Calculated properties

formula	symmetry	system	measured	functional	remark	result
tetragonal Cs$_{4}$TlCl$_{5}$	I4, tetragonal	uniaxial strain ε = -2.4% along [100]	-	r²SCAN	-	lattice constant c 6.970 Å; density 3.734 g/cm³; mean distance to the nearest neighbour 3.270 Å; shortest distance from Tl to its first shell of neighbours 2.974 Å; longest distance from Tl to its first shell of neighbours 3.289 Å; mean transverse strain 0.689 %
Mg2SeTe	I-42d	-0.75% biaxial strain in the (100) plane	-	r²SCAN	-	lattice constant c 12.26 Å; density 3.584 g/cm³; mean distance to the nearest neighbour 2.632 Å; shortest distance from Se to its first shell of neighbours 2.582 Å; longest distance from Se to its first shell of neighbours 2.584 Å; strain normal to the (100) plane 0.996 %
rhombohedral MgTe	R$\bar{3}$m, rhombohedral	uniaxial strain ε = +2% along [11$\bar{2}$0]	unstrained MgTe (wurtzite, P63mc): density 3.85 g/cm³	HSE06+D3	-	lattice constant c 21.37 Å; density 3.810 g/cm³; mean distance to the nearest neighbour 2.779 Å; shortest distance from Te to its first shell of neighbours 2.779 Å; longest distance from Te to its first shell of neighbours 2.879 Å; mean transverse strain -0.706 %
Pb3Sn2SeTe4	R-3m	-0.8% biaxial strain in the (11-20) plane	-	HSE06	-	lattice constant c 54.87 Å; density 7.479 g/cm³; mean distance to the nearest neighbour 3.137 Å; shortest distance from Se to its first shell of neighbours 3.080 Å; longest distance from Se to its first shell of neighbours 3.110 Å; strain normal to the (11-20) plane 0.522 %
rhombohedral Ag$_{8}$SF$_{6}$	R$\bar{3}$, rhombohedral	(10$\bar{1}$0) biaxial strain, ε = +1%	-	r²SCAN	-	lattice constant c 9.985 Å; density 6.997 g/cm³; mean distance to the nearest neighbour 2.209 Å; shortest distance from Ag to its first shell of neighbours 2.175 Å; longest distance from Ag to its first shell of neighbours 2.296 Å; strain normal to the (10-10) plane -1.675 %
monoclinic NaO$_{3}$	P2$_{1}$, monoclinic	under 5 GPa	-	r²SCAN	doubtful: two programs disagree under PBEsol	lattice constant c 6.166 Å
tetragonal CsO$_{4}$I	I4$_{1}$/amd, tetragonal	-	-	HSE06	doubtful: two programs disagree under PBEsol	lattice constant c 14.83 Å
CdCo2P2	I4/mmm	-0.75% biaxial strain in the (100) plane	-	r²SCAN	-	lattice constant c 8.762 Å; density 7.409 g/cm³; mean distance to the nearest neighbour 2.349 Å; shortest distance from P to its first shell of neighbours 2.210 Å; longest distance from P to its first shell of neighbours 2.224 Å; strain normal to the (100) plane 0.734 %
tetragonal MnGaGe	P4/nmm, tetragonal	(100) biaxial strain, ε = -1.2%	unstrained MnGaGe (P4/nmm): a = 3.966, c = 5.885 Å	r²SCAN	-	lattice constant c 5.825 Å; density 7.025 g/cm³; mean distance to the nearest neighbour 2.499 Å; shortest distance from Ga to its first shell of neighbours 2.463 Å; longest distance from Ga to its first shell of neighbours 2.831 Å; strain normal to the (100) plane 0.619 %
tetragonal CdSiP$_{2}$	I$\bar{4}$2d, tetragonal	(100) biaxial strain, ε = +2%	unstrained CdSiP2 (I-42d): a = 5.68, c = 10.44 Å; unstrained CdSiP2 (chalcopyrite, I-42d): density 4 g/cm³	r²SCAN	-	lattice constant c 10.69 Å; density 3.880 g/cm³; mean distance to the nearest neighbour 2.347 Å; shortest distance from Cd to its first shell of neighbours 2.578 Å; longest distance from Cd to its first shell of neighbours 2.584 Å; strain normal to the (100) plane -1.981 %
hexagonal NbRuSi	P$\bar{6}$m2, hexagonal	(10$\bar{1}$0) biaxial strain, ε = +2%	-	r²SCAN	-	lattice constant c 2.971 Å; density 8.124 g/cm³; mean distance to the nearest neighbour 2.531 Å; shortest distance from Ru to its first shell of neighbours 2.399 Å; longest distance from Ru to its first shell of neighbours 2.439 Å; strain normal to the (10-10) plane -1.560 %
tetragonal Nb$_{4}$N$_{5}$	I4/m, tetragonal	uniaxial strain ε = +1.5% along [100]	unstrained Nb4N5 (I4/m): a = 6.853, c = 4.27 Å (powder)	r²SCAN	-	lattice constant c 4.266 Å; density 7.171 g/cm³; mean distance to the nearest neighbour 2.111 Å; shortest distance from N to its first shell of neighbours 2.079 Å; longest distance from N to its first shell of neighbours 2.252 Å; mean transverse strain -0.272 %
rhombohedral TeS$_{2}$	R$\bar{3}$m, rhombohedral	uniaxial strain ε = +1.2% along [11$\bar{2}$0]	-	HSE06+D3	-	lattice constant c 18.40 Å; density 4.178 g/cm³; mean distance to the nearest neighbour 2.652 Å; shortest distance from S to its first shell of neighbours 2.652 Å; longest distance from S to its first shell of neighbours 2.659 Å; mean transverse strain -0.309 %
tetragonal SrLu$_{2}$S$_{2}$H$_{4}$	I4/mmm, tetragonal	uniaxial strain ε = +0.5% along [100]	-	HSE06	-	lattice constant c 18.81 Å; density 6.359 g/cm³; mean distance to the nearest neighbour 2.445 Å; shortest distance from Sr to its first shell of neighbours 2.404 Å; longest distance from Sr to its first shell of neighbours 2.411 Å; mean transverse strain -0.106 %
tetragonal Mg$_{4}$CuGa	I422, tetragonal	(100) biaxial strain, ε = +3%	-	r²SCAN	-	lattice constant c 5.329 Å; density 3.310 g/cm³; mean distance to the nearest neighbour 2.747 Å; shortest distance from Cu to its first shell of neighbours 2.664 Å; longest distance from Cu to its first shell of neighbours 2.810 Å; strain normal to the (100) plane -3.724 %
hexagonal Ca$_{2}$NI	P6$_{3}$/mmc, hexagonal	(10$\bar{1}$0) biaxial strain, ε = +1%	-	r²SCAN	-	lattice constant c 14.66 Å; density 3.976 g/cm³; mean distance to the nearest neighbour 2.691 Å; shortest distance from Ca to its first shell of neighbours 2.486 Å; longest distance from Ca to its first shell of neighbours 2.518 Å; strain normal to the (10-10) plane -0.496 %
W3Te4	P63/m	-3% uniaxial strain along [1-100]	-	r²SCAN	-	lattice constant c 3.554 Å; density 10.42 g/cm³; mean distance to the nearest neighbour 2.732 Å; shortest distance from Te to its first shell of neighbours 2.723 Å; longest distance from Te to its first shell of neighbours 3.148 Å; mean transverse strain 0.873 %
Ni2In-type MnCoGe	-	uniaxial strain ε = +3% along [11$\bar{2}$0]	unstrained MnCoGe (P63/mmc): a = 4.067, c = 5.284 Å (neutron diffraction)	r²SCAN	-	lattice constant c 5.298 Å; density 8.014 g/cm³; mean distance to the nearest neighbour 2.442 Å; shortest distance from Co to its first shell of neighbours 2.339 Å; longest distance from Co to its first shell of neighbours 2.737 Å; mean transverse strain -0.845 %
tetragonal Rh$_{3}$Sn	I4/mmm, tetragonal	(100) biaxial strain, ε = -3%	-	r²SCAN	-	lattice constant c 7.365 Å; density 12.07 g/cm³; mean distance to the nearest neighbour 2.667 Å; shortest distance from Sn to its first shell of neighbours 2.662 Å; longest distance from Sn to its first shell of neighbours 2.828 Å; strain normal to the (100) plane 3.439 %
tetragonal Mo$_{2}$RuIr$_{5}$Al$_{4}$	I4/mmm, tetragonal	uniaxial strain ε = +1.6% along [100]	-	r²SCAN	-	lattice constant c 19.75 Å; density 13.56 g/cm³; mean distance to the nearest neighbour 2.583 Å; shortest distance from Al to its first shell of neighbours 2.532 Å; longest distance from Al to its first shell of neighbours 3.018 Å; mean transverse strain -0.424 %
tetragonal InBSb$_{2}$	P$\bar{4}$m2, tetragonal	uniaxial strain ε = +2% along [100]	-	r²SCAN	-	lattice constant c 12.19 Å; density 5.881 g/cm³; mean distance to the nearest neighbour 2.525 Å; shortest distance from B to its first shell of neighbours 2.378 Å; longest distance from B to its first shell of neighbours 2.415 Å; mean transverse strain -0.542 %
infinite-layer CaCuO$_{2}$	-	(100) biaxial strain, ε = +1%	unstrained CaCuO2 (tetragonal, P4/mmm): a = 3.85, c = 3.16 Å	r²SCAN	-	lattice constant c 3.196 Å; density 4.776 g/cm³; mean distance to the nearest neighbour 2.058 Å; shortest distance from Cu to its first shell of neighbours 1.906 Å; longest distance from Cu to its first shell of neighbours 1.936 Å; strain normal to the (100) plane -0.576 %
B2NP	I-42d	+2% uniaxial strain along [100]	-	r²SCAN	-	lattice constant c 8.093 Å; density 3.175 g/cm³; mean distance to the nearest neighbour 1.720 Å; shortest distance from B to its first shell of neighbours 1.645 Å; longest distance from B to its first shell of neighbours 1.656 Å; mean transverse strain -0.343 %
tetragonal BaMn$_{2}$Sb$_{2}$	I4/mmm, tetragonal	uniaxial strain ε = +3% along [100]	unstrained BaMn2Sb2 (tetragonal ThCr2Si2-type, I4/mmm): a = 4.397, c = 14.33 Å (single crystal, 300 K, single-crystal XRD)	GGA-PBEsol	not the ground state	lattice constant c 12.29 Å; density 6.543 g/cm³; mean distance to the nearest neighbour 2.836 Å; shortest distance from Sb to its first shell of neighbours 2.646 Å; longest distance from Sb to its first shell of neighbours 2.659 Å; mean transverse strain -1.056 %
tetragonal CoPdCu$_{2}$N	P4/mmm, tetragonal	-	-	r²SCAN	doubtful: the run may have ended in a false, metastable or unconverged electronic or spin state	lattice constant c 3.687 Å; density 9.019 g/cm³; mean distance to the nearest neighbour 2.057 Å; shortest distance from N to its first shell of neighbours 1.843 Å
rhombohedral CsRbSrS$_{2}$O$_{8}$	R3m, rhombohedral	-	-	r²SCAN	doubtful: two programs disagree under PBEsol	lattice constant c 22.70 Å
tetragonal FrCs$_{4}$HBr$_{4}$	I4/m, tetragonal	uniaxial strain ε = -1.5% along [100]	-	HSE06	-	lattice constant c 7.268 Å; density 3.790 g/cm³; mean distance to the nearest neighbour 3.487 Å; shortest distance from Cs to its first shell of neighbours 3.368 Å; longest distance from Cs to its first shell of neighbours 3.781 Å; mean transverse strain 0.286 %
Na3TeO3F3	R3	at 12 GPa	-	HSE06	doubtful: two programs disagree under PBEsol	lattice constant c 13.25 Å; shortest distance from F to its first shell of neighbours 1.984 Å; longest distance from F to its first shell of neighbours 1.984 Å
rhombohedral RbReCl$_{6}$	R$\bar{3}$, rhombohedral	(10$\bar{1}$0) biaxial strain, ε = +1%	-	r²SCAN	-	lattice constant c 8.674 Å; density 3.670 g/cm³; mean distance to the nearest neighbour 2.471 Å; shortest distance from Rb to its first shell of neighbours 3.531 Å; longest distance from Rb to its first shell of neighbours 3.671 Å; strain normal to the (10-10) plane -0.844 %
ScHfTaO6	P42nm	+1.5% uniaxial strain along [100]	-	r²SCAN	-	lattice constant c 9.464 Å; density 7.615 g/cm³; mean distance to the nearest neighbour 2.015 Å; shortest distance from Sc to its first shell of neighbours 2.106 Å; longest distance from Sc to its first shell of neighbours 2.125 Å; mean transverse strain -0.560 %
rhombohedral Hf$_{3}$Si$_{3}$N$_{8}$	R$\bar{3}$m, rhombohedral	-	-	HSE06	doubtful: two programs disagree under PBEsol	lattice constant c 15.04 Å
tetragonal ordered Ga$_{0.5}$Al$_{0.5}$P	P$\bar{4}$m2, tetragonal	uniaxial strain ε = +3% along [100]	-	GGA-PBEsol	-	lattice constant c 5.372 Å; density 3.200 g/cm³; mean distance to the nearest neighbour 2.363 Å; shortest distance from Al to its first shell of neighbours 2.364 Å; longest distance from Al to its first shell of neighbours 2.385 Å; mean transverse strain -0.754 %